Calculated properties

compound, symmetry, case, theory, remark, valence band maximum below the vacuum level [eV], measured
trigonal ordered Sn0.5Ge0.5, "P-3m1, No. 164", "(10-10) face, 7.4 Å film with H-terminated surfaces", DFT (r2SCAN), -, 4.30, -
HgZnF4, -, "(100) film, about 10 Å thick ({110} on the underlying tetragonal axes), with H for the outermost F", WC, -, 5.61, -
cubic CsKO, "F-43m, No. 216", "(110) face, 9.3 Å thick film", PBE+D3(BJ), -, 2.18, -
tetragonal HfS4Sn, "I41/a, No. 88", "(110) face, 6.6 Å thick film", PBE0@PBE, -, 6.44, -
cubic cadmium oxide (CdO), "F-43m, No. 216", "(110) face, 10.9 Å thick film", RPBE+D3, -, 5.56, -
CdZnTe2, Pmn21, "(100) surface, 9.0 Å film", RPBE, -, 5.31, -
tungsten disulfide (WS2), -, "neutral W vacancy in a sheet, 36-atom host supercell", HSE06@PBE, -, 6.11, -
MgSnAs2, -, "(11-20) film, about 9 Å thick (on the ordered crystal's own axes), with Bi for the outermost As", DFT-PBE, -, 4.68, -
tetragonal γ-lithium aluminum oxide, -, "(001) face, 7.8 Å thick film", PW91, -, 6.35, -
GeSi3, R3m, "(11-20) surface, 11.6 Å film, hydrogen-capped", r2SCAN+rVV10, -, 4.69, -
zinc-blende Si0.5Ge0.5, -, "(110) face, 11.9 Å film with H-terminated surfaces", DFT (r2SCAN), -, 4.65, -
trigonal CdMgSSe, "P3m1, No. 156", "(11-20) face, 6.3 Å thick film", DFT-PBEsol, -, 6.15, -
trigonal ordered In0.5Ga0.5As, "P3m1, No. 156", "(11-20) face, 4.1 Å thick film", BLYP, -, 5.06, -
H2MnO2, -, 2D sheet, RPBE, -, 2.26, -
θ-Al2O3, C2/m, "(100) surface, 11.6 Å film", DFT-PBE, -, 6.93, -
trigonal AsBrZr, "P3m1, No. 156", "2D sheet, 1 monolayer", PBE+D3(BJ), doubtful, 5.23, -
S2Se4Sn3, -, 2D sheet, SCAN, doubtful, 6.52, -
trigonal MoSSe, "P-3m1, No. 164", "2D sheet, 4-layer stack", r2SCAN+rVV10, -, 4.79, -
zincite (zinc oxide), -, "(10-10) face, 5.7 Å thick film", PBE0@PBE, -, 7.81, ionisation energy = 7.82 eV ((10-10) face)
rhombohedral ordered Cd0.5Zn0.5S, "R3m, No. 160", "(11-20) face, 7.9 Å thick film", hybrid DFT (HSE06), -, 6.78, -
HfO2, -, "(100) film, about 9 Å thick, with Sn for the outermost Hf", DFT (r2SCAN), -, 5.59, -
tetragonal ordered Zr0.5Ti0.5O2, "I-4m2, No. 119", "(100) face, 5.8 Å thick film", DFT-PBEsol, -, 6.66, -
cubic copper(I) oxide (Cu2O), "Pn-3m, No. 224", "(111) face, 12.5 Å thick film", vdW-DF-cx, -, 4.94, "ionisation energy = 5.62 eV (cuprite, simple cubic, (111) face, 300 K, photoemission with 6 eV laser light)"
Bi2Sb4Se4Te5, -, 2D sheet, DFT-PBE, doubtful, 5.27, -